Within r²SCAN, FeBe5 [No. 216] (-1.5% [001] uniaxial strain) is found to have a volume per atom of 8.4 Å³/atom.
Ni7W6 [No. 166] (biaxially strained by +1% in the (0001) plane) was studied in PET-OMat-S (machine-learned potential), where its volume per atom equals 13.1 Å³/atom.
Within r²SCAN, Al4Co3Ag [No. 123] is found to have a volume per atom of 12.5 Å³/atom.
C3F6 [No. 2] (pressure: 2 GPa) was studied in HSE06+D3(BJ), where its volume per atom equals 11.5 Å³/atom.
As measured, unstrained Ni4W (I4/m) has a volume of 11.67 Å³/atom (diffraction). Ni4W [No. 87] (+2.4% [110] uniaxial strain) was studied in GGA-PBEsol, where its volume per atom equals 11.4 Å³/atom.
Within WC, Pb2HgMgAs4 [No. 82] is found to have a volume per atom of 30.1 Å³/atom.
In experiments on unstrained Ag2GeS3 (Cmc21), the volume is 22.06 Å³/atom (diffraction). Within r²SCAN, Ag2GeS3 [No. 36] (biaxially strained by +1.6% in the (100) plane) is found to have a volume per atom of 22.5 Å³/atom.
Within GGA-PBEsol, MgMn5Se6 [P-62m] is found to have a volume per atom of 22.9 Å³/atom.
W5Nb4 [No. 139] (+1.2% [110] uniaxial strain) was studied in HSE, where its volume per atom equals 16.6 Å³/atom.
barium metasilicate [No. 19] (pressure: 3 GPa) was studied in r²SCAN, where its volume per atom equals 15.3 Å³/atom.
Pb2Hg2SSe3 [Cm] was studied in MACE-MPA-0 (machine-learned potential) (remark: doubtful: it relaxed to a cell whose proportions differ from the given one's by over 8%), where its volume per atom equals 29.4 Å³/atom.
Within GGA-PBEsol, CoMo [No. 51] is found to have a volume per atom of 12.5 Å³/atom.